Simulation summary

formula & symmetry & case & functional & remark & result & measured \\
\hline
SnGe2S6 & C2/c & - & DFT (r2SCAN) & doubtful & hole mass (harmonic mean over directions) 1.498 m_e & - \\
CoLi3O4 & Cmmm & - & HISS & not the ground state & volume 7.8 Å³/atom & - \\
Bi2In2Se5 & P-3m1 & - & SevenNet-0+D3(BJ) (machine-learned potential) & without LO-TO splitting & highest zone-center phonon 161 cm-1 & - \\
Rh2RuHfB & P4/mmm & - & DFT (r2SCAN) & - & volume 13.7 Å³/atom & - \\
Rh2Sn3Ge & Fmm2 & on the lattice of Rh2InSn3 & TPSS & - & density of states within about 0.2 eV of the Fermi level 0.431 states/eV per atom & - \\
CoHf5 & P4/mmm & - & DFT-PBEsol & without LO-TO splitting & highest zone-center phonon 163 cm-1 & - \\
BiSbAs2 & R3m & +0.5% uniaxial strain along [1-100] & rVV10 & - & density of states within about 0.2 eV of the Fermi level 0.175 states/eV per atom; mean Fermi velocity 4.845 10⁵ m/s; energy relative to the unstrained cell 0.133 meV/atom; uniaxial stress, positive in tension 0.288 GPa & - \\
stannite-type AZTS & - & - & DFT-PBEsol & - & volume 22.2 Å³/atom & - \\
Ag2NaKC4N4 & P2/m & external pressure of 6 GPa & hybrid DFT (HSE06) & without LO-TO splitting & highest zone-center phonon 2269 cm-1 & - \\
Li2CsAs & R-3m & - & MACE-MPA-0 (machine-learned potential) & - & shear modulus (Hill average) 15.29 GPa; Young's modulus (Hill average) 37.42 GPa; elastic constant C11 68.74 GPa; elastic constant C12 13.45 GPa; elastic constant C13 -0.04 GPa; elastic constant C33 46.32 GPa & - \\
L10 NiMn & - & - & DFT (LDA) & - & theoretical band gap 0.00 eV & NiMn (L1_0, P4/mmm): band gap 0 eV (a metal, no gap) \\
hexagonal cadmium(II) selenide & - & (0001) biaxial strain, ε = -1.5% & optB86b-vdW & - & volume 28.6 Å³/atom & unstrained CdSe (P63mc): volume 28.05 Å³/atom (diffraction) \\
Ag5NaAu2 & Cmmm & - & BEEF-vdW & - & theoretical band gap 0.00 eV & - \\
HfCd2O4 & C2/m & (001) biaxial strain, ε = +2.25% & DFT-PBEsol & - & theoretical band gap 1.63 eV & - \\
ScRbO2 & P6_3/mmc & external pressure of 3 GPa & DFT-PBEsol & - & static dielectric constant 16.4 & - \\
W2TaTi & F-43m & - & PET-OMat-S (machine-learned potential) & - & bulk modulus 210 GPa & - \\